BaAl4S7 (Pmn21): theory against experiment

Volume
- calculated, r2SCANh: 22.95 Å³/atom
- calculated, hybrid DFT (HSE06): 23.13 Å³/atom
- calculated, r2SCAN+rVV10: 22.51 Å³/atom
- calculated, DFT (r2SCAN): 23.01 Å³/atom
- lab: 22.61 Å³/atom (293 K, diffraction)